First-principles data

At the PBEsol level, LaScAl2O6 (P-3m1, No. 164) shows a hole mass (harmonic mean over directions) of 1.663 m_e, a shear modulus (Hill average) of 69.28 GPa, a Young's modulus (Hill average) of 183.7 GPa, an elastic constant C11 of 228.1 GPa and an elastic constant C12 of 127.1 GPa.
According to PBEsol, L12 CoNi3 (Pm-3m, No. 221) has a density of 9.400 g/cm³, a mean distance to the nearest neighbour of 2.448 Å, a lattice constant a of 3.463 Å and a shortest distance from Ni to another atom of 2.448 Å.
At the PBE level, ordered Ta1.5Nb0.5O5 (Pm, No. 6) (+0.5% uniaxial strain along [010]) shows a volume of 14.2 Å³/atom.
At the PBEsol level, Cd2SeTe (R3m) (-1% biaxial strain in the (0001) plane) shows a volume of 30.8 Å³/atom.
At the PBE level, RhAg2Cu2Al5 (Cm, No. 8) shows a density of states within about 0.2 eV of the Fermi level of 0.262 states/eV per atom.
According to PBE, Hf2N (P42/mnm) (+2.4% biaxial strain in the (110) plane, other dimensions held) has a density of states within about 0.2 eV of the Fermi level of 0.434 states/eV per atom.
According to r2SCAN, W4S3Se4Te (P3m1, No. 156) (at 1 GPa) has a calculated band gap of 0.59 eV.
According to rev-vdW-DF2, AlB5P6 (Amm2, No. 38) has a volume of 17.2 Å³/atom.
At the PBEsol level, Mn2Fe3 (Fmmm, No. 69) (+2.4% uniaxial strain along [010], other dimensions held) shows a density of states within about 0.2 eV of the Fermi level of 1.325 states/eV per atom, a spin polarisation near the Fermi level of 50.34 %, a largest spin moment on one atom of 2.275 μB, an energy relative to the unstrained cell of 7.397 meV/atom and a uniaxial stress, positive in tension of 8.875 GPa.
At the LDA level, ordered WSe1.5Te0.5 (P3m1, No. 156) (at 2 GPa) shows a hole mass (harmonic mean over directions) of 0.955 m_e.
According to LAK, InN (P6_3/mmc, No. 194) has an energy relative to the wurtzite structure of 412.0 meV/atom.
At the PBE level, Ba4ScNbSe8 (C2/m) shows a volume of 31.1 Å³/atom.
According to PBEsol+D3(BJ), ordered MgS0.6Te0.4 (I-4m2, No. 119) (remark: doubtful: it relaxed to a cell whose proportions differ from the given one's by over 8%) has a hole mass (harmonic mean over directions) of 0.848 m_e.
According to PBEsol, L10 NiFe (P4/mmm, No. 123) (-1.6% uniaxial strain along [001]) has a volume of 10.7 Å³/atom. In the lab, unstrained NiFe (P4/mmm) shows a volume of 11.49 Å³/atom (diffraction).
According to PBE, ordered W0.5Mo0.5 (Cmmm, No. 65) (+1.5% uniaxial strain along [001], other dimensions held) (remark: doubtful) has an energy relative to the unstrained cell of 4.876 meV/atom.
At the MACE-MPA-0 (machine-learned potential) level, RuCoNiSi6 (P3m1, No. 156) shows an elastic constant C44 of 41.83 GPa, a Poisson's ratio (Hill average) of 0.406, a longitudinal speed of sound in a polycrystal of 6.412 km/s, a transverse speed of sound in a polycrystal of 2.550 km/s and an elastic Debye temperature of 358.5 K.
According to PBE+SOC, a 2D sheet of GaSe (-1.5% uniaxial strain in its plane, at right angles to a shortest lattice vector) has an ionization energy of 5.82 eV.
According to r2SCAN, Cs2KInI6 (Fm-3m, No. 225) (-1.2% biaxial strain in the (001) plane) has a mean electron mass of 0.36 m_e.
According to WC, SnSrZr2O6 (Cmmm) has an energy of formation of -3.10 eV/atom.
According to PBE, Cu2BiCl (R3m, No. 160) has a density of states within about 0.2 eV of the Fermi level of 0.222 states/eV per atom.
At the PET-MAD-S 1.6 (machine-learned potential) level, RuCu3Al8 (C222) (+2% biaxial strain in the (010) plane) shows an energy relative to the unstrained cell of 5.952 meV/atom and a mean in-plane stress, positive in tension of 3.180 GPa.
According to PET-MAD-S 1.6 (machine-learned potential), a 2D sheet of Zr3Se4Te2 (remark: doubtful: it includes the strain energy of another functional's geometry) has an energy of formation of -1.40 eV/atom.
According to RPBE+U, CuScO2 (P4/mmm, No. 123) has a volume of 11.0 Å³/atom. Experiment gives CuScO2 (P63/mmc) a volume of 12.78 Å³/atom (200 K, diffraction).
At the HSE06 level, half-Heusler ScPdSb shows a calculated band gap of 0.51 eV. Experiment gives it a band gap of 0.23 eV.
At the AM05 level, CaAsO3 (Fm-3m, No. 225) shows a volume of 11.7 Å³/atom.
At the r2SCAN level, SnGeSi2O8 (P1, No. 1) (+2.4% biaxial strain in the (001) plane) shows a calculated smallest direct gap of 3.822 eV.
At the MACE-MPA-0 (machine-learned potential) level, AlGa2P3 (P3m1, No. 156) (on the lattice of AlGa2As3) shows an elastic constant C44 of 34.57 GPa, a Poisson's ratio (Hill average) of 0.187, a longitudinal speed of sound in a polycrystal of 5.691 km/s, a transverse speed of sound in a polycrystal of 3.532 km/s and an elastic Debye temperature of 404.5 K.
According to PBE0@PBE, BaCaZr2O6 (P4/mmm) (on the lattice of BaSrZr2O6) has a calculated smallest direct gap of 6.139 eV.
According to PBEsol, macedonite (PbTiO3) has a density of 7.920 g/cm³, a mean distance to the nearest neighbour of 1.991 Å, a lattice constant a of 3.861 Å and a shortest distance from Pb to another atom of 2.493 Å. Experimentally, it has a density of 7.78 g/cm³ (ceramic) and a = 3.904, c = 4.157 Å (295 K, experimental ambient value quoted from Joseph et al.).
At the PET-MAD-S 1.6 (machine-learned potential) level, Mg2SnGeN4 (Pc, No. 7) (+2% uniaxial strain along [001]) shows a volume of 13.0 Å³/atom.
According to GW (G0W0@PBE), A-type La2O3 has a calculated band gap of 5.66 eV. In experiments on La2O3 (P-3m1), the band gap is 5.5 eV.
At the TPSS level, 8H-ZnS (-1.2% biaxial strain in the (0001) plane) shows a calculated smallest direct gap of 2.380 eV. Experimentally, unstrained ZnS (8H, P63mc) has a band gap of 3.83 eV.